DD-r2SCANH with spin-orbit coupling gives Cu$_2$SrO$_2$ (I4$_1$/amd, #141) a computed band gap of 3.53 eV. As measured, it has a band gap of 3.2 eV (p-type).
HSE06 hybrid DFT gives Cs$_3$SbO$_4$ (P2$_1$/m, #11) a computed band gap of 4.55 eV.
HSE06 hybrid DFT gives NaCl-type CaSe a computed band gap of 3.00 eV. Measurements on it find a band gap of 3.85 eV (NaCl type, single crystal, 2 K, indirect, X conduction band to Γ valence band).
HSE06 hybrid DFT gives PrZr2F11 (Ibam, orthorhombic) (remark: 4f levels left out) a computed band gap of 8.30 eV.
r2SCAN+rVV10 predicts that TlScTe2 (R-3m) has a computed band gap of 0.16 eV.
HSE06 hybrid DFT gives MgPbGe$_2$Cl$_{14}$ (P$\bar{3}$1c, #163) a computed band gap of 2.95 eV.
HSE06 hybrid DFT predicts that LaNaPo$_2$ (Fd$\bar{3}$m, #227) has a computed band gap of 1.66 eV.
HSE06 hybrid DFT predicts that NaBaP (P-62m) has a computed band gap of 1.55 eV.
r2SCAN meta-GGA gives MgCa$_2$Ge$_2$ (P4/mbm, #127) a computed band gap of 0.00 eV.
HSE06 hybrid DFT gives ordered AlSb$_{0.5}$As$_{0.5}$ (I$\bar{4}$2d, #122) a computed band gap of 1.82 eV.
HSE06 hybrid DFT predicts that Tl$_2$TeCl$_6$ (Fm$\bar{3}$m, #225) has a computed band gap of 3.10 eV.
r2SCAN meta-GGA predicts that Nb$_2$Mg$_4$O$_9$ (P$\bar{3}$c1, #165) has a computed band gap of 4.16 eV.
GW (G0W0 from r2SCAN) predicts that ZnSc2S4 (Fd-3m) (start: r²SCAN) has a computed band gap of 2.08 eV. In experiments on it, the band gap is 2.07 eV (powder, diffuse reflectance).
HSE06 hybrid DFT gives WBa$_3$N$_4$ (Pbca, #61) a computed band gap of 2.92 eV.
GW (G0W0 from r2SCAN) predicts that YBO$_3$ (R$\bar{3}$c, #167) has a computed band gap of 8.06 eV.
HSE06 hybrid DFT predicts that CuLaPbS$_3$ (Pnma, #62) has a computed band gap of 2.30 eV. In the lab, CuLaPbS3 (orthorhombic) shows a band gap of 1.5 eV (approximate).